{"compound": "AuCd-type MoPt", "system": "Au replacing Pt, 12.5% Au", "method": "GGA-PBEsol", "remark": "doubtful: the average over energy may be far from the value at the Fermi level itself, and can even change the other way", "DOS within ~0.4 eV of EF [states/eV per atom]": 0.700}
{"compound": "TiPtS3Te", "system": "atomically thin sheet", "method": "r²SCAN", "remark": "doubtful", "DOS within ~0.4 eV of EF [states/eV per atom]": 0.236}
{"compound": "BaSrZrTiO6", "space_group": "F-43m, no. 216", "method": "WC", "remark": "doubtful: the cell and its end members may not have kept one structure", "formation energy referenced to the Fm-3m phases of Ba2ZrTiO6 and Sr2ZrTiO6 [meV per atom]": 3.801}
{"compound": "PdSeS", "space_group": "Pca21", "method": "r²SCAN", "theoretical lowest direct band-gap energy E_dir [eV]": 1.251, "experiment": "PdSeS (alloy, Pbca): band gap = 0.65 eV"}
{"compound": "GeSi2O6", "space_group": "C2, no. 5", "system": "neutral Ge monovacancy, 36-atom cell, from the pure elements", "method": "SevenNet-l3i5 (machine-learned potential)", "E_f [eV]": 12.14}
{"compound": "Li2HfO3", "space_group": "C2/m, no. 12", "system": "(100) face, 4.7 Å film", "method": "rVV10", "conduction band minimum below the vacuum level [eV]": 1.72}
{"compound": "NiAl", "system": "(001) film, about 10 Å thick (on the ordered crystal's own axes), with Sn for the outermost Al", "method": "DFT-LDA", "DOS within ~0.2 eV of EF [states/eV per atom]": 0.548}
{"compound": "W2Mo", "space_group": "I4/mmm", "system": "(001) surface, 18.9 Å film", "method": "DFT-LDA", "work function φ [eV]": 4.40}
{"compound": "HfZrP2Cl2", "space_group": "Pm", "system": "sheet, 2 layers", "method": "r2SCAN+rVV10", "remark": "doubtful", "ionization potential (IP) [eV]": 6.92}
{"compound": "GeSi2C2Sn", "space_group": "Cm, no. 8", "system": "(010) face, 5.1 Å film", "method": "SevenNet-0 (machine-learned potential)", "surface energy γ [J m⁻²]": 0.90}
{"compound": "MgSn5O6", "space_group": "Pm, no. 6", "system": "atomically thin sheet, 1 layer", "method": "revTPSS", "theoretical lowest direct band-gap energy E_dir [eV]": 2.956}
{"compound": "Li2MgSnGe2", "space_group": "R3m, no. 160", "method": "PET-MAD-S 1.6 (machine-learned potential)", "bulk modulus B [GPa]": 43}
{"compound": "Ga2Al3Sb5", "space_group": "Imm2", "system": "(100) surface, 8.7 Å film", "method": "SCAN", "remark": "doubtful: it includes the strain energy of another functional's geometry", "surface energy γ [J m⁻²]": 0.65}
{"compound": "high-temperature tetragonal NbPO5", "system": "neutral O monovacancy (next to 1 Nb), 28-atom cell, from the pure elements", "method": "GGA-PBE", "remark": "doubtful: it includes the strain energy of another functional's geometry", "E_f [eV]": 5.57}
{"compound": "Ga2Al2As3Sb", "space_group": "R3m", "system": "neutral As vacancy (next to 4 Al), 32-atom cell, from the pure elements", "method": "GGA-PBEsol", "E_f [eV]": 3.52}
{"compound": "NaBiS2", "space_group": "R-3m", "system": "(11-20) surface, 12.2 Å film", "method": "revPBE+D3(BJ)", "conduction band minimum below the vacuum level [eV]": 2.90}
{"compound": "GaInSb2", "space_group": "P3m1", "system": "(11-20) surface, 9.1 Å film", "method": "GGA-PBE", "conduction band minimum below the vacuum level [eV]": 3.82}
{"compound": "Ge3Si3N8", "space_group": "R-3m, no. 166", "system": "Ga replacing Si (6-fold site), 1 in 6", "method": "PET-OMat-S (machine-learned potential)", "substitution energy [eV]": 3.19}
{"compound": "GeSiN2O", "space_group": "Cm, no. 8", "method": "HSE06@PBE", "theoretical largest energy gap near the Fermi level [eV]": 4.905, "theoretical E_LUMO − E_HOMO [eV]": 4.905}
{"compound": "GdAlO3", "space_group": "R-3c, no. 167", "method": "HSEsol", "magnetic moment [μB/atom]": 1.40}
{"compound": "C40 CrSi2", "space_group": "P6222, no. 180", "system": "(0001) face, 10.5 Å film", "method": "HSE", "theoretical lowest direct band-gap energy E_dir [eV]": 0.452, "experiment": "bulk CrSi2 (P6222): smallest direct gap = 0.67 eV (optical absorption)"}
{"compound": "NaSnSb", "space_group": "P63mc, no. 186", "system": "Te replacing Sb, 1 in 8", "method": "PET-OMat-S (machine-learned potential)", "substitution energy [eV]": -0.27}
{"compound": "orthorhombic Cu2GeSe3", "space_group": "Imm2", "system": "(100) surface, 4.0 Å film", "method": "GGA-PBE", "ionization potential (IP) [eV]": 4.79}
{"compound": "Cs3BiSbBr9", "space_group": "P3m1", "method": "GGA-PBEsol", "V/N [Å^3/atom]": 37.4}
{"compound": "Cs2ZrI6", "space_group": "Fm-3m, no. 225", "system": "(111) face, 13.3 Å film", "method": "TPSS", "ionization potential (IP) [eV]": 5.69}
{"compound": "FeCoB2", "space_group": "Pmn21, no. 31", "system": "(100) face, 9.0 Å film", "method": "GGA-PBEsol", "work function φ [eV]": 5.11}
{"compound": "Mg2CdHgTe4", "space_group": "Pm, no. 6", "system": "neutral Mg monovacancy (site 1 of 2), 32-atom cell, from the pure elements", "method": "r²SCAN", "E_f [eV]": 4.02}
{"compound": "ullmannite-type PdSbS", "system": "Pb replacing Sb, 1 in 8", "method": "GGA-PBE", "DOS within ~0.4 eV of EF [states/eV per atom]": 0.409}
{"compound": "beta-GaN", "system": "(110) face, 4.8 Å film", "method": "GGA-PBEsol", "ionization potential (IP) [eV]": 5.62, "experiment": "GaN (P63mc): ionisation energy = 7.5 eV (p-type; sum of electron affinity and band gap)"}
{"compound": "Cu6In3Sc2GaO12", "space_group": "P-31m, no. 162", "method": "GGA-PBEsol", "theoretical band gap Eg [eV]": 0.68}
{"compound": "Al5GaP6", "space_group": "P31m, no. 157", "method": "WC", "remark": "doubtful: it includes the strain energy of another functional's geometry", "ΔEf [eV per atom]": -0.56}
{"compound": "Y2ScInN4", "space_group": "C2/m, no. 12", "system": "(010) face, 5.0 Å film", "method": "HSE03", "remark": "doubtful: the step to a band edge, which was taken from another method's bands, may not hold here", "theoretical band gap Eg [eV]": 0.57}